DFT results

Calculations on the (10-11) surface of AgSnBi (R-3m) (11.5 Å film) with HSE06 yield a calculated Eg of 0.00 eV.
Calculations on a (001) slab of tetragonal SrMg₄ (I4/m) (10.6 Å film) with r²SCAN yield a calculated Eg of 0.00 eV.
Calculations on a sheet of PdGeS3 (Cmc21) (3 layers) with HSE06 (remark: doubtful: the cell may not be fully relaxed) yield a calculated Eg of 1.72 eV.
With HSE12, we obtain for tetragonal Li₂HgSiSe₄ (I-42m) a calculated Eg of 2.54 eV.
With HSE06, we obtain for monoclinic GaAl₄P₄Sb (C2) a calculated Eg of 1.36 eV.
Calculations on a (110) slab of tetragonal MgCdSSe (P4/mmm) (13.6 Å film) with HSE06 yield a calculated Eg of 0.78 eV.
Calculations on tetragonal Nb₄VIr₅ (P4/mmm) with rev-vdW-DF2 yield a calculated Eg of 0.00 eV.
With optPBE-vdW, we obtain for rhombohedral NaAcPo₂ (R-3m) a calculated Eg of 1.53 eV.
With HSE06, we obtain for Ba3Lu4O9 (R32) a calculated Eg of 4.79 eV. In the lab, Ba3Lu4O9 (R3) shows a band gap of 5.64 eV (powder, diffuse reflectance).
With HSE06, we obtain for a (101) slab of tetragonal V₈Pt (I4/mmm) (8.6 Å film) a calculated Eg of 0.00 eV.
With HSE06, we obtain for the (110) surface of SrRhAuGa2 (P4/nmm) (8.7 Å film) a calculated Eg of 0.00 eV.
Calculations on monoclinic Cs₂BaHg₂S₄ (C2/m) with HSE06 yield a calculated Eg of 2.18 eV.
With WC, we obtain for a (001) slab of monoclinic LaBrI₂ (P2₁/m) (7.5 Å film) a calculated Eg of 2.85 eV.
With HSEsol, we obtain for NP-LaPdSn a calculated Eg of 0.00 eV.
Calculations on trigonal La₂Al₂Pb₃Ge (P3m1) with r²SCAN (remark: doubtful: it relaxed to a cell whose proportions differ from the given one's by over 8%) yield a calculated Eg of 0.00 eV.
With PBEsol, we obtain for a (100) slab of tetragonal GdCu₂Ge₂ (I4/mmm) (6.0 Å film) a calculated Eg of 0.00 eV.
With r²SCAN, we obtain for tetragonal Zr₂MoCu (P4/mmm) a calculated Eg of 0.00 eV.
Calculations on a (100) slab of tetragonal SrCd₂Ge₂ (I4/mmm) (6.7 Å film) with HSE06 yield a calculated Eg of 0.00 eV.
With r²SCAN+SOC, we obtain for orthorhombic Sc₈Bi₃SbS₄ (Fmm2) a calculated Eg of 0.00 eV.
With HISS+SOC, we obtain for tetragonal BaZn₂AlGe (I4mm) a calculated Eg of 0.00 eV.
Calculations on hexagonal KVSe₂ (P6₃/mmc) with HSE06 yield a calculated Eg of 0.38 eV.
Calculations on a (100) slab of tetragonal CoPd₃Ni₄ (I4/mmm) (5.5 Å film) with HSE06 yield a calculated Eg of 0.00 eV.
Calculations on the (10-10) surface of CdCo2F6 (P-31m) (13.4 Å film) with HSE06 yield a calculated Eg of 3.86 eV.
Calculations on monoclinic Na₂Li₂PtO₄ (Cm) with OFR2 (remark: doubtful: a missing or small moment may come from starting with too little spin, or none) yield a calculated Eg of 0.00 eV.